First-principles data

## SrHg<sub>2</sub>P<sub>2</sub> (strontium mercury phosphide) (P-3m1)
r2SCAN results
density: 7.507 g cm⁻³
average nearest-neighbor distance: 2.712 Å
length of lattice vector a: 4.373 Å
unit-cell edge length c: 7.358 Å
mean bond length between the Sr site and its 12 nearest neighbours: 3.353 Å

## C<sub>6</sub>H<sub>8</sub>N<sub>2</sub>O<sub>2</sub> (P2<sub>1</sub>/c), +2.4% biaxial strain parallel to (001)
rVV10 results
average volume per atom: 8.7 A^3/atom
measured: unstrained C6H8N2O2 (P21/c): volume = 9.13 Å³/atom (100 K, diffraction)